AgRbF3 (Pm-3m), +1% axial strain along [111] at fixed cross-section by GGA-PBEsol => density of states within about 0.2 eV of the Fermi level 0.276 states/eV per atom, energy relative to the unstrained cell 0.123 meV/atom, uniaxial stress, positive in tension 0.863 GPa
ZnCd3S2Se2 (R3m), -3% (11-20) biaxial strain by GGA-PBEsol => mean electron mass 0.09 m_e
ScGaInSb3 (I4mm) by rev-vdW-DF2 => density of states within about 0.2 eV of the Fermi level 0.480 states/eV per atom
AlGa2InO6 (R3), -2.25% [1-100] uniaxial strain by GGA-PBE => calculated band gap 3.0 eV
NiPtPdMn (Pmmm), pressurized to 8 GPa by LDA => density of states at the Fermi level 1.021 states/eV per atom, mean Fermi velocity 2.968 10⁵ m/s, spin polarisation near the Fermi level 8.10 %, largest spin moment on one atom 3.395 μB
rock-salt PdH, +0.8% (001) biaxial strain by r²SCAN => density of states within about 0.2 eV of the Fermi level 0.229 states/eV per atom, mean Fermi velocity 7.915 10⁵ m/s, energy relative to the unstrained cell 0.288 meV/atom, mean in-plane stress, positive in tension 0.694 GPa
ZnGeN2 (R-3m) by GGA-PBE => volume 10 Å³/atom; vs observed: ZnGeN2 (Pna21): volume 11.40 Å³/atom (diffraction)
GaScBa2O4F2 (I4/mmm), +1% (110) biaxial strain by MACE-MPA-0 (machine-learned potential) => volume 14 Å³/atom